Calculated properties

| Compound | Symmetry | Case | Functional | Result | experiment |
|---|---|---|---|---|---|
| Heusler ScPd2Al | Fm-3m | - | DFT-r2SCAN | phonon-limited resistivity at 300 K 19.6 μΩ cm | - |
| LuCu4In | P63mc | - | DFT-r2SCAN | net moment 0.00 μB/atom | - |
| orthorhombic CrFeAs$_2$ | Pnnm, #58 | j: 1.3, double counting: fixed, bands: r2scan, kelvin: 600 | r2SCAN+DMFT at 600 K with J = 1.3 eV and a fixed double counting, paramagnetic, with an assumed rate for phonons | paramagnet's resistivity at 600 K by DMFT 184 μΩ cm; paramagnet's Seebeck coefficient at 600 K by DMFT -9.6 μV/K | - |
| monoclinic Mg$_2$ZnS$_3$ | Cc, #9 | - | an independent-particle absorption spectrum (r2SCAN, shifted to HSE06's gap) | theoretical height of the onset of absorption above the band gap 0.03 eV; birefringence at 589 nm 0.006; refractive index at 589 nm 2.13 | - |
| NiMnFeS4 | Imma | - | DFT-r2SCAN | shear modulus 36 GPa; Young's modulus 95 GPa | - |
| monoclinic Na$_3$Mg$_2$SbS$_6$ | C2/m, #12 | - | DFT-r2SCAN | energy of formation -1.20 eV/atom | - |
| trigonal Bi$_2$FeO$_6$ | P312, #149 | - | r2SCAN+U | shear modulus 65 GPa; Young's modulus 168 GPa | - |
| Ti3Cu2 | P4/nmm | spin-orbit: if heavy | anisotropic Eliashberg theory in r2SCAN | superconducting temperature by anisotropic Eliashberg theory in r2SCAN, with any correction for spin-orbit coupling 0.0 K | - |
| tetragonal Cu$_2$MnSiS$_4$ | I$\bar{4}$, #82 | - | derived from Berry phases under strain for piezoelectricity (r2SCAN, with HSE06's ε∞) | sensing figure of a clamped film 3.1 GV/m | - |
| perovskite CaTiO$_3$ | Pnma, #62 | - | r2SCANh | volume 11.1 Å³/atom | volume 11.18 Å³/atom (diffraction) |
| rhombohedral Y$_3$VO$_6$ | R$\bar{3}$, #148 | (21$\bar{3}$1) surface | DFT-r2SCAN | ionization energy 3.26 eV | - |
| cubic SrPtSi | P2$_1$3, #198 | (201) surface | r2SCAN+rVV10 | work function 3.53 eV | - |